DFT results

With r²SCAN, we obtain for the titanium germanide Ti₂Ge in P6₃/mmc a shear modulus of 83 GPa and a Young's modulus of 207 GPa.
With r²SCAN+rVV10, we obtain for InSI in Pmmn a volume of 30.8 Å³ per atom.
With HSE, we obtain for the zinc indium gallium oxide ZnInGaO₄ in R3m a calculated band gap of 3.04 eV. Experimentally, ZnInGaO4 (R-3m) has a band gap of 3.27 eV (powder, optical gap).
With r²SCAN, we obtain for Ba24Cr7O44(SO4) in Cm a calculated band gap of 0.93 eV.
With r²SCAN, we obtain for the neodymium platinum boride NdPt₃B in P4mm a density of 14.98 g/cm³, an energy above competing phases of -40 meV/atom and a states at Fermi level of 0.12 per eV per atom.
With r²SCAN+rVV10, we obtain for Ga₃Rh(NO₂)₄(NO₃)₁₆ in P1 a density of 2.53 g/cm³, an energy above competing phases of 4 meV/atom and a cohesive energy of 3.81 eV/atom.
With r²SCAN, we obtain for the manganese aluminum silicide MnAl₂Si in P6₃/mmc a net moment of 0.00 μB per atom.
With r²SCAN+rVV10, we obtain for the (001) surface plane of barium lanthanum oxide BaLa₂O₄ in Pnma a surface energy of 0.83 J/m².
With r²SCAN+rVV10, we obtain for Ba₃Ge₂S₇ in P2₁/c an energy of formation of -1.57 eV per atom.
With r²SCAN, we obtain for the (001) surface plane of titanium vanadium boride TiVB₂ in Amm2 a surface energy of 2.93 J/m².
Calculations on BaMg₅Ga₂ intermetallic in Immm with r²SCAN yield a bulk modulus of 39 GPa.
With r²SCAN, we obtain for modderite (CoAs) a shear modulus of 86 GPa and a Young's modulus of 219 GPa.
Calculations on CuAu-I ordered InGaAs2 in P-4m2 with r²SCAN yield a shear modulus of 36 GPa and a Young's modulus of 91 GPa.
Calculations on the actinium aluminum oxide AcAlO₃ in Pm3̄m with r²SCAN yield a bulk modulus of 203 GPa.
Calculations on CuInTeS in I212121 with r²SCAN+rVV10 yield a volume of 25.2 Å³ per atom.
Calculations on TlAsSe₃ in P2₁ with HSE yield a calculated band gap of 1.53 eV.
Calculations on Ba₃Sn₂ intermetallic in P4₃2₁2 with r²SCAN+rVV10 yield a Debye mean of the sound speeds of 1.96 km/s, a highest sound speed in any direction of 3.28 km/s, a lowest sound speed in any direction of 1.40 km/s, an acoustic impedance of a polycrystal of 17.0 MRayl and a least lattice thermal conductivity at 300 K by Cahill's model of 0.31 W/(m K).
With HSE, we obtain for the sodium holmium telluride NaHoTe₂ in R3̄m (remark: 4f levels left out) a calculated band gap of 1.79 eV.
With r²SCAN, we obtain for Mg₄NiRh₃ intermetallic in R3̄m an energy of formation of -0.40 eV per atom.
Calculations on Sm₁₀Sb₃Te₃ in P6̄2m with r²SCAN+rVV10 yield an elongation of the equilibrium shape of 1, a flatness of the equilibrium shape of 1, a share of the equilibrium shape on its main form of face of 44 %, a mean surface energy of the equilibrium shape of 1.07 J/m², a formation energy of a 5 nm particle of -0.972 eV per atom and a sphericity of the equilibrium shape of 0.95.
With r²SCAN+rVV10, we obtain for the calcium lanthanum nitride Ca₂LaN in P4/nmm an energy of formation of -0.76 eV per atom.
Calculations on chalcopyrite MgSiP₂ with QSGW yield a calculated band gap of 2.61 eV. In the lab, it shows a band gap of 2.34 eV (chalcopyrite, UV-vis-NIR transmittance).
With r²SCAN+rVV10, we obtain for SmTiO₃Cl in C2/m an energy of formation of -3.44 eV per atom.
With r²SCAN+U, we obtain for a (010)-oriented wolframite-type MnMoO₄ surface a surface energy of 0.48 J/m².